Computed values

[RPBE] Bi3O4Cl (space group C2/c, monoclinic): average volume per atom = 21.6 Å3/atom [observed: volume 18.66 Å³/atom (293 K, diffraction)]
[vdW-DF3-opt2] B1 cesium hydride: average volume per atom = 30.9 Å3/atom [observed: volume 32.40 Å³/atom (diffraction)]
[vdW-DF-cx] CoP (space group Pnma): average volume per atom = 11.2 Å3/atom [observed: volume 11.66 Å³/atom (diffraction)]
[DFT (PBE)] orthorhombic LuFeO3 (space group Pnma, orthorhombic): average volume per atom = 11.2 Å3/atom [observed: volume 10.94 Å³/atom (diffraction)]
[BEEF-vdW] α-GeSe (space group Pnma): average volume per atom = 26.3 Å3/atom [observed: volume 22.57 Å³/atom (diffraction)]
[MACE-MPA-0 (a learned potential that was trained on PBE), at its own relaxed structure and not DFT's] GdSi (gadolinium monosilicide) (space group Pnma, orthorhombic): average volume per atom = 22.4 Å3/atom [observed: volume 22.12 Å³/atom (diffraction)]
[rev-vdW-DF2] kyawthuite (bismuth antimonate): average volume per atom = 13.3 Å3/atom [observed: volume 12.86 Å³/atom (293 K, diffraction)]
[r2SCAN meta-GGA] HoVO4 (holmium orthovanadate) (space group I4_1/amd, tetragonal): average volume per atom = 13.1 Å3/atom [observed: volume 13.30 Å³/atom (diffraction)]
[MS2] La2ZrS5 (space group Pnma, orthorhombic): average volume per atom = 21.8 Å3/atom [observed: volume 21.71 Å³/atom (100 K, diffraction)]
[DFT-LDA] Cs2KMnF6 (space group Fm-3m, cubic): average volume per atom = 16.9 Å3/atom
[PBE+U] Cs2AgVS4 (space group Fddd, orthorhombic): average volume per atom = 32.9 Å3/atom [observed: volume 30.87 Å³/atom (diffraction)]
[optB86b-vdW] full-Heusler Mn2VAl: average volume per atom = 12.0 Å3/atom
[HSE06+D3] NaLiHSiB3O8 (space group P2_1/c, monoclinic): average volume per atom = 9.7 Å3/atom [observed: volume 9.90 Å³/atom (298 K, diffraction)]
[revTPSS] β-CdTeO3 (space group Pnma): average volume per atom = 14.9 Å3/atom [observed: volume 14.95 Å³/atom (293 K, diffraction)]
[HSE06 hybrid DFT] Cs2Ba3(P2O7)2 (space group P2_12_12_1, orthorhombic): average volume per atom = 18.0 Å3/atom [observed: volume 17.60 Å³/atom (296 K, diffraction)]
[vdW-DF-cx] epsilon-Cu3Sn (space group Cmcm): average volume per atom = 14.0 Å3/atom [observed: volume 14.29 Å³/atom (293 K, diffraction)]
[vdW-DF2] Tl2BiP2S7 (space group C2/c, monoclinic): average volume per atom = 29.1 Å3/atom [observed: volume 25.30 Å³/atom (175 K, diffraction)]
[RPBE] alpha-spodumene (LiAlSi2O6): average volume per atom = 10.4 Å3/atom [observed: volume 9.74 Å³/atom (diffraction)]
[rev-vdW-DF2] K2O2 (potassium peroxide) (space group Cmce, orthorhombic): average volume per atom = 18.9 Å3/atom [observed: volume 19.10 Å³/atom (diffraction)]
[HSE06+D3] GdB6 (gadolinium hexaboride) (space group Pm-3m, cubic): average volume per atom = 9.5 Å3/atom [observed: volume 9.93 Å³/atom (diffraction)]
[MS2] β-K3AlF6 (space group I4/m): average volume per atom = 15.2 Å3/atom
[r2SCAN meta-GGA] GaSb (gallium antimonide): average volume per atom = 28.8 Å3/atom
[rVV10] AlB2-type MnB2 (space group P6/mmm): average volume per atom = 7.7 Å3/atom [observed: volume 7.93 Å³/atom (diffraction)]
[RPBE] orthorhombic silicon diselenide (space group Ibam, orthorhombic) (remark: it relaxed far from the starting structure): average volume per atom = 48.0 Å3/atom [observed: volume 28.28 Å³/atom (diffraction)]